HgCdO2 (C2/m): calculated and measured properties

### Volume
| source | value | notes |
|---|---|---|
| PBEsol | 16.45 Å³/atom | calculated |
| r2SCAN+rVV10 | 15.03 Å³/atom | calculated |
| MACE-MPA-0 (machine-learned potential) | 17.31 Å³/atom | calculated |
| r2SCANh | 16.01 Å³/atom | calculated |
| r2SCAN+D4 | 15.4 Å³/atom | calculated |
| HSE06+D3 | 15.07 Å³/atom | calculated |
| r²SCAN | 16.13 Å³/atom | calculated |
| optB86b-vdW | 16.16 Å³/atom | calculated |
| experiment | 15.04 Å³/atom | diffraction |